DFT results

Crystal	Symmetry	System	measured	Theory	Remark	Highest optical phonon frequency at Γ [cm⁻¹]
Ti₃MoIr₂	Cmmm, orthorhombic	-	-	PET-MAD-S 1.6 (machine-learned potential)	without LO-TO splitting	288
ordered Mg₀.₄Cd₀.₆Se	I4̄m2, tetragonal	(001) biaxial strain, ε = +1%	-	DFT-r2SCAN	without LO-TO splitting	310
FePdNi₄	F4̄3m, cubic	-	-	DFT-r2SCAN	without LO-TO splitting	422
Ta₂V₃Re	R3̄m, rhombohedral	-	-	DFT-r2SCAN	without LO-TO splitting	423
SrMgPtGe₂	I4̄m2, tetragonal	(001) biaxial strain, ε = +1.5%	-	PET-MAD-S 1.6 (machine-learned potential)	without LO-TO splitting	282
Y₄FeRuNi₂	I4/mmm, tetragonal	(110) biaxial strain, ε = -2.25%	-	DFT-HSE06	without LO-TO splitting	234
chalcopyrite CuInS2	I-42d	-3% biaxial strain in the (100) plane, other dimensions held	unstrained CuInS2 (I-42d): highest zone-centre phonon = 328 cm⁻¹ (infrared spectroscopy)	DFT-r2SCAN	without LO-TO splitting	351
Na₃WO₃F₃	R3, rhombohedral	-	-	DFT-HSE06	without LO-TO splitting	957